DFT results

Within PBEsol, PbGeCl₄ (space group C2/m) is found to have a volume of 25 Å³ per atom.
Within PBEsol, InGa₄AsP₄ (space group I4̄) is found to have an electron effective mass of 0.08 electron masses.
Pb₄Hf₂ZrNbO₁₂ (space group I4/mmm) was studied in PBE (remark: doubtful), where its density of states within about 0.4 eV of the Fermi level equals 0.201 states/eV per atom.
Within r²SCAN, the neutral point defect V_N (next to 6 Y) in Y₂ScAlN₄ (space group R3m) (32-atom cell) is found to have a computed widest gap near the Fermi level of 0.477 eV and a computed gap between filled and empty levels of 0.000 eV.
Hf₃S₅Se (space group R3) was studied in PBE+D3(BJ), where its bulk modulus equals 39 GPa.
Sc₂Ge₂Se₅ (space group P3̄m1) was studied in rVV10, where its lattice constant a equals 3.971 Å, its lattice constant c equals 16.07 Å, its density equals 4.768 g/cm³, its mean distance to the nearest neighbour equals 2.756 Å and its mean spacing of the layers equals 16.07 Å.
A (010) slab of SnSi₅ (space group Imm2) (11.9 Å film, hydrogen-capped) was studied in LDA (remark: doubtful: it includes the strain energy of another functional's geometry), where its surface energy relative to the bulk and H2 molecules equals 0.076 J/m².
Within HSE06, marcasite-type RuSb₂ is found to have a computed widest gap near the Fermi level of 0.501 eV and a computed gap between filled and empty levels of 0.501 eV. When it is measured, the band gap is 0.33 eV (electrical transport).
A neutral Al vacancy (next to 1 N) in Ga4Al2N5P (space group P3m1) (36-atom cell, from the pure elements) was studied in LDA, where its formation energy equals 0.2 eV.
Within PBEsol, the (001) surface of CdO (space group Fm-3m) (14.1 Å film) is found to have a density of states within about 0.2 eV of the Fermi level of 0.055 states/eV per atom.
Within PBE+D3, a (101̄0) slab of CuH (space group P6₃mc) (7.3 Å film) is found to have an ionization energy of 4.3 eV.
Within optB86b-vdW, the point defect Br_Se (site 1 of 6) in HfZrSnSe₆ (space group P3m1) (1 in 24) (remark: doubtful: it includes the strain energy of another functional's geometry) is found to have a substitution energy of -0.7 eV.
The neutral point defect V_B in LiBO₂ (space group P2₁/c) (32-atom cell) was studied in r²SCAN+rVV10, where its net spin moment of the cell equals 1 μB and its largest spin moment on one atom equals 0.481 μB.
Within r²SCAN+rVV10, an atomically thin sheet of ordered MoS₁.₅Se₀.₅ (space group P2₁/m) (1 layer) is found to have an electron effective mass of 0.46 electron masses.
Within LDA, an atomically thin sheet of 3R-NbSe₂ (2 layers) is found to have a work function of 5.9 eV. Experimentally, NbSe2 (P63/mmc) has a work function of 5.9 eV.
Within HSE06, hexagonal WSi₂ is found to have a computed smallest direct gap of 1.175 eV.
Within SevenNet-l3i5 (machine-learned potential), Sc₂TiSiO₇ (space group Cm) is found to have a volume of 13 Å³ per atom.
Within r²SCANh, CsRbSnI₆ (space group F4̄3m) (remark: doubtful: it includes the strain energy of another functional's geometry) is found to have an energy of mixing from Cs2SnI6 and Rb2SnI6 in the Fm-3m structure of 0.344 meV/atom.
Within r²SCAN, a (010) slab of ScTaO₄ (space group C2/c) (16.2 Å film) is found to have an ionization energy of 6.9 eV.
Within r²SCAN, a (101̄0) slab of Li₃Al₂GaO₆ (space group P31m) (4.6 Å film) is found to have an electron affinity of 3.5 eV.
In₂NP (space group P3m1) was studied in PBE, where its volume equals 21 Å³ per atom.
GeSi2N4 (space group Cc) was studied in SCAN, where its computed widest gap near the Fermi level equals 3.713 eV and its computed gap between filled and empty levels equals 3.713 eV.
Within r²SCAN, the neutral point defect Co_Ni (site 2 of 2) in CoNi₃Si₈ (space group Pmmm) (24-atom cell, from the pure elements) is found to have a formation energy of -0.4 eV.
A (001) slab of B1 ScN (8.9 Å film) was studied in PBEsol, where its computed band gap equals 0.0 eV. When bulk ScN (Fm-3m) is measured, the band gap is 0.9 eV.
A (010) slab of NbW (space group Cmme) (4.6 Å film) was studied in PBE, where its surface energy equals 2.7 J/m².
The point defect C_N in willemite-II Si₃N₄ (6.25% C) was studied in revPBE+D3(BJ), where its net spin moment of the cell equals 1 μB and its largest spin moment on one atom equals 0.709 μB.
Within PBE, FeNi (space group Pm-3m) is found to have a magnetic moment of 1.7 μB per atom. As measured, Fe0.5Ni0.5 (alloy, Fm-3m) has a saturation moment per atom of 1.56 μB (single crystal, 300 K, disordered, volume magnetization).
Al₄As₂PSb (space group Pm) was studied in PBE, where its bulk modulus equals 64 GPa.
The point defect As_Te in ZnHgSTe (space group R3m) (25% As) was studied in PBE, where its lattice constant a equals 4.226 Å, its lattice constant c equals 21.03 Å, its mean distance from the doped site to its 4 nearest neighbours equals 2.493 Å and its change in volume per atom equals -3.268 %.
Within RPBE, an atomically thin sheet of SnPtS₄ is found to have an ionization energy of 6.0 eV.
The (0001) surface of Mg3P2 (space group P-3m1) (13.0 Å film) was studied in PBEsol, where its mean distance to the nearest neighbour equals 2.560 Å, its distance between the film's outermost nuclei equals 10.88 Å and its shortest distance between two atoms equals 2.473 Å.
A (010) slab of TaNbWC₃ (space group Imm2) (4.4 Å film) was studied in RPBE, where its density of states within about 0.2 eV of the Fermi level equals 0.497 states/eV per atom.